Computed values

GaN (space group P6̄m2, hexagonal) / GFN1-xTB (tight binding) / atomic volume: 11.7 Å3/atom [measured: GaN (P63mc): volume 11.52 Å³/atom (diffraction)]
Ge₅SiN₈ (space group F4̄3m, cubic) / GGA-PBEsol / calculated direct gap E_g,dir: 1.939 eV
alpha-PtO2 (space group P-3m1) / PBE+D3(BJ) / a: 3.147 Å / lattice parameter c: 4.145 Å / volumetric mass density: 10.61 g/cm3 / average nearest-neighbor distance: 2.045 Å / d_min(O–first shell): 2.045 Å / largest O–ligand distance in the first coordination shell: 2.045 Å [measured: a = 3.1, c = 4.14 Å, density 10.2 g/cm³]
MoNbO₄ (space group C2/m, monoclinic), +2.4% (010) biaxial strain / r²SCAN / electronic DOS in a window of about ±0.4 eV centered on the Fermi energy: 0.257 states/eV per atom / total energy per atom referenced to zero strain: -0.301 meV atom⁻¹ / average in-plane stress (σ_xx + σ_yy)/2 (tensile > 0): 2.785 GPa